First-principles data

RbFeO3 in R-3m, #166
functional: HSE06
calculated E_gap: 0.0 eV

Zn2HfSiO6 in R3
functional: RS-DDH
calculated E_gap: 6.0 eV

BaMgBiF in P4/nmm, #129, -2% biaxial strain in the (001) plane
functional: PBE0
calculated E_gap: 2.2 eV
measured: unstrained BaMgBiF (LaOAgS-type (1111) tetragonal, P4/nmm): band gap 0.9 eV (powder, diffuse reflectance)

RuAl2 in Fddd, +1.5% uniaxial strain along [010]
functional: HSE06
calculated E_gap: 0.6 eV
measured: unstrained RuAl2 (Fddd): band gap 0.3 eV (polycrystal, 95% dense, Arrhenius fit of resistivity above 500 K)

LaNiBi2 in P4/nmm, #129, on the lattice of LaPdBi2
functional: HSE06
calculated E_gap: 0.0 eV

CoAuBi3 in P21/m, #11, +2% biaxial strain in the (001) plane
functional: HISS+SOC
calculated E_gap: 0.0 eV

Bi2PS in R-3m, #166
functional: HSE06
calculated E_gap: 0.0 eV

ilmenite-type ZnTiO3
functional: DD-RSH-CAM
calculated E_gap: 6.1 eV
measured: band gap 3.06 eV

Mg2Pb3S5 in R-3m, #166, +2% uniaxial strain along [1-100], other dimensions held
functional: SCAN+rVV10
calculated E_gap: 0.6 eV

CsTaOBrCl3 in P1, #1
functional: r2SCAN+D3(BJ)
calculated E_gap: 3.0 eV

TiAgF6 in P-1, #2, +0.5% biaxial strain in the (001) plane
functional: BLYP
calculated E_gap: 0.2 eV

TiIrSi2 in Pmc21, #26
functional: HSE03
calculated E_gap: 0.0 eV

MnGaSi in I4/mmm, #139, +1% biaxial strain in the (001) plane
functional: HISS
calculated E_gap: 0.0 eV

BaMgAsBr in P4/nmm, #129
functional: PBE0-1/3
calculated E_gap: 3.0 eV

NiZn2Si in I4/mmm, #139
functional: r²SCAN
calculated E_gap: 0.0 eV

GaGeSbSe4 in R3m, #160
functional: r²SCAN
calculated E_gap: 0.0 eV